First-principles data

DFT (r2SCAN) predicts that Na$_2$CdSiSeTe$_3$ [No. 8] has a theoretical band gap of 0.90 eV.
hybrid DFT (HSE06) predicts that LaYMo$_2$N$_6$ [No. 38] ((010) plane strained biaxially by -0.75%) has a theoretical band gap of 1.59 eV.
r2SCANh gives InGa$_3$P$_3$Sb [No. 160] ((0001) plane strained biaxially by +1%) a theoretical band gap of 0.44 eV.
hybrid DFT (HSE06) predicts that Si$_2$CGe [No. 186] ((0001) plane strained biaxially by -0.75%) has a theoretical band gap of 0.00 eV.
DFT (r2SCAN) predicts that Fr$_2$MnI$_4$Cl$_2$ [No. 139] has a theoretical band gap of 0.00 eV.
hybrid DFT (HSE06) predicts that AgScPbO4 [No. 82] (on the lattice of AgScGeO4) has a theoretical band gap of 1.84 eV.
RS-DDH predicts that Mg$_2$HgZnTeSe$_3$ [No. 25] has a theoretical band gap of 1.98 eV.
HSEsol gives rhombohedral trinickel carbide ((10$\bar{1}$0) plane strained biaxially by -1%) a theoretical band gap of 0.00 eV.
r2SCAN0 gives AlIn3SnO8 [Cm] a theoretical band gap of 4.26 eV.
DD-RSH-CAM+SOC predicts that Cd$_3$Zn$_2$S$_4$Se [No. 160] has a theoretical band gap of 2.05 eV.
DFT (r2SCAN) predicts that In$_2$Ga$_2$P$_3$As [No. 35] has a theoretical band gap of 1.03 eV.
HSE12 predicts that hexagonal diamond elemental silicon (-0.5% strain applied along the [0001] axis) has a theoretical band gap of 1.20 eV. As measured, unstrained Si (4-layer polytype, P63/mmc) has a band gap of 1.2 eV (optical transmission).
r2SCAN+D3(BJ)-ATM gives LaTi$_2$Zn [No. 123] a theoretical band gap of 0.00 eV.
hybrid DFT (HSE06) gives ZrNbRe2 [No. 123] (+2.25% shear strain between [100] and [001]) a theoretical band gap of 0.00 eV.
DFT (r2SCAN) gives CoCu2In2 [P3m1] (at 4 GPa) a theoretical band gap of 0.00 eV.
TASK predicts that HgIn$_4$P$_4$S [No. 160] has a theoretical band gap of 1.38 eV.
HSEsol predicts that In$_2$GaP$_2$Sb [No. 119] (at 2 gigapascals) has a theoretical band gap of 0.85 eV.
hybrid DFT (HSE06) predicts that BaPdCuGa [No. 160] ((0001) plane strained biaxially by -3%) has a theoretical band gap of 0.00 eV.
hybrid DFT (HSE06) predicts that Zn2GeSiN4 [I-4] (-1% biaxial strain in the (001) plane) has a theoretical band gap of 4.10 eV.
hybrid DFT (HSE06) predicts that 4H-germanium [No. 194] (-2.4% strain applied along the [11$\bar{2}$0] axis) has a theoretical band gap of 0.51 eV.
GW (G₀W₀@r2SCAN) predicts that 27R-carborundum (-1.5% strain applied along the [1$\bar{1}$00] axis) has a theoretical band gap of 2.65 eV. When unstrained SiC (6H, P63mc) is measured, the band gap is 2.86 eV (298 K, indirect).
DFT (PBEsol) gives La3GaIn2 [P4/mmm] a theoretical band gap of 0.00 eV.
hybrid DFT (HSE06) predicts that Fr$_2$WOCl$_5$ [No. 107] ((001) plane strained biaxially by +1%) has a theoretical band gap of 0.00 eV.
DFT (PBEsol) predicts that Pd$_2$AuCu [No. 123] has a theoretical band gap of 0.00 eV.
DFT (LDA) predicts that CdZnTe$_2$ [No. 25] has a theoretical band gap of 0.92 eV.
hybrid DFT (HSE06) predicts that Be$_3$HgS$_4$ [No. 65] (remark: doubtful) has a theoretical band gap of 0.30 eV.
hybrid DFT (HSE06) gives Nb$_4$TaMo$_3$ [No. 123] a theoretical band gap of 0.00 eV.
DFT (r2SCAN) gives NaLuTe2 [R-3m] a theoretical band gap of 1.61 eV.
DD-r2SCANH predicts that PbZn$_4$Te$_2$Se$_3$ [No. 8] has a theoretical band gap of 2.23 eV.
PBEsol+D3(BJ) gives 2H-gallium monosulfide (initial symmetry P63/mmc) a theoretical band gap of 1.22 eV. Measurements on it find a band gap of 2.53 eV (beta polytype, hexagonal, 300 K, photomodulated reflectance).
hybrid DFT (HSE06) predicts that Ti$_2$N$_2$O [No. 12] (using the Hf$_2$N$_2$O cell parameters) has a theoretical band gap of 2.49 eV.
hybrid DFT (HSE06) predicts that BaBiAsB2O7 [R3] has a theoretical band gap of 4.54 eV.